* SnGeSi14 [P-42m, #111], -1.5% uniaxial strain along [100]: GGA-PBEsol (remark: doubtful: the gap is so narrow that the bands may be crossed or inverted) computed smallest direct gap 0.104 eV
* YBO3 [Pm-3m]: HSE06@PBE computed smallest direct gap 5.497 eV
* yttrium scandium aluminum nitride (YSc3Al3N7) [R3m, #160]: DFT-LDA (remark: doubtful: the gap is so narrow that the bands may be crossed or inverted) computed smallest direct gap 1.151 eV
* Pb4SnS3Te2 [I4mm, #107], -1% uniaxial strain along [110]: r²SCAN (remark: doubtful: the gap is so narrow that the bands may be crossed or inverted) computed smallest direct gap 0.185 eV
* indium gallium aluminum oxide (InGa2AlO6) [R3, #146], -4.5% biaxial strain in the (0001) plane, other dimensions held: HSE06@PBE computed smallest direct gap 5.378 eV
* MgAgAs-type TiPtGe: GGA-PBE computed smallest direct gap 1.709 eV
* barium scandium tantalum oxide (Ba2ScTaO6) [P4/mmm, #123], +0.5% uniaxial strain along [100]: GGA-PBEsol computed smallest direct gap 1.149 eV [measured: unstrained Ba2ScTaO6 (Fm-3m): band gap 4.66 eV (powder, diffuse reflectance)]
* FeSi-type OsSi [P213]: HSE06@PBE computed smallest direct gap 1.120 eV [measured: band gap 0.34 eV (direct)]
* MgAgAs-type HfNiSn: GGA-PBE computed smallest direct gap 1.089 eV
* barium titanium oxide (BaTiO3) [Amm2, #38], +3% biaxial strain in the (001) plane, other dimensions held: PBE0 computed smallest direct gap 4.817 eV [measured: unstrained BaTiO3 (tetragonal, P4mm): smallest direct gap 3.05 eV (single crystal, 298 K, from k^2 extrapolation, optical absorption edge)]
* hexagonal YAlO3 [P63/mmc]: RPBE computed smallest direct gap 4.039 eV
* TiO2 [P3221], +0.8% biaxial strain in the (0001) plane: PW91 computed smallest direct gap 3.425 eV [measured: unstrained TiO2 (anatase, I41/amd): smallest direct gap 3.5 eV]
* alpha-Ga2O3 [R-3c, #167], +3% biaxial strain in the (0001) plane: DFT-LDA computed smallest direct gap 2.218 eV [measured: unstrained Ga2O3 (α (corundum), R-3c): smallest direct gap 5.3 eV]
* BaSrSb4O12 [P2/m, #10], +0.75% uniaxial strain along [100]: HSE06@PBE computed smallest direct gap 4.656 eV
* barium strontium hafnium oxide (BaSrHf2O6) [P4/mmm, #123]: PBE0 computed smallest direct gap 6.199 eV
* MgHgSeTe [R3m, #160], -4.5% uniaxial strain along [1-100]: GGA-PBE (remark: doubtful: the gap is so narrow that the bands may be crossed or inverted) computed smallest direct gap 0.096 eV
* CuInW2O8 [P2]: WC computed smallest direct gap 0.680 eV
* InGa3Te2Se2 [P3m1, #156], +1% biaxial strain in the (0001) plane: HSE06@PBE computed smallest direct gap 0.535 eV
* GeSi3O8 [Cmmm, #65]: B3LYP computed smallest direct gap 6.250 eV
* cadmium tin bromide (CdSnBr4) [P4/nmm, #129]: DFT-LDA computed smallest direct gap 0.495 eV
* Zn6S2Se3Te [P3m1, #156]: HSE06@PBE computed smallest direct gap 1.173 eV
* GeSiN2O [Cm, #8], -3.6% biaxial strain in the (001) plane: PBE0 computed smallest direct gap 6.995 eV
* zirconium platinum sulfide (ZrPtS4) [P2/c, #13], at 1 GPa: optB88-vdW computed smallest direct gap 0.800 eV
* potassium magnesium scandium nitride (KMgScN2) [P-4m2, #115], +1.6% uniaxial strain along [001]: AM05 computed smallest direct gap 2.475 eV